Computed values

crystal & symmetry & theory & remark & average volume per atom [Å3/atom] & experiment \\
\hline
B2 MgLi & - & GGA-PBEsol & - & 20 & - \\
VHfS$_{4}$ & P2/c & PBE+D3(BJ) & - & 19 & - \\
TiHfBr$_{8}$ & P2 & PET-MAD-S 1.6+D3(BJ) (machine-learned potential) & - & 31 & - \\
Cd$_{5}$PbSeS$_{4}$Te & Cm & PET-OMat-S+D3(BJ) (machine-learned potential) & - & 28 & - \\
VTiCN & P4/mmm & PET-MAD-S 1.6 (machine-learned potential) & - & 9 & - \\
SnRb$_{2}$F$_{6}$ & P$\bar{3}$m1 & GGA-PBE & - & 18 & - \\
Ga$_{2}$SeS & P$\bar{3}$m1 & MACE-MPA-0+D3(BJ) (machine-learned potential) & - & 24 & - \\
Zr4Se5S3 & P1 & GFN1-xTB (tight binding) & - & 22 & - \\
thortveitite-type Mn2P2O7 & C2/m & PET-OMat-S (machine-learned potential) & not the ground state & 12 & volume = 11.45 Å³/atom (diffraction) \\
In$_{3}$P$_{2}$Sb & Imm2 & GGA-PBEsol & - & 28 & - \\
WSSe & Cm & MACE-MPA-0+D3(BJ) (machine-learned potential) & - & 19 & - \\
Fe & Fm$\bar{3}$m & GGA-PBE & doubtful & 11 & volume = 11.58 Å³/atom (diffraction) \\
WTiHf$_{2}$Si$_{8}$ & C222 & GGA-PBE & - & 15 & - \\
GeSn3O8 & Pmmm & LDA & - & 11 & - \\
B2 YMg & - & GGA-PBEsol & - & 27 & volume = 27.65 Å³/atom (diffraction) \\
OsMg$_{2}$H$_{6}$ & Fm$\bar{3}$m & SevenNet-0+D3(BJ) (machine-learned potential) & - & 8 & - \\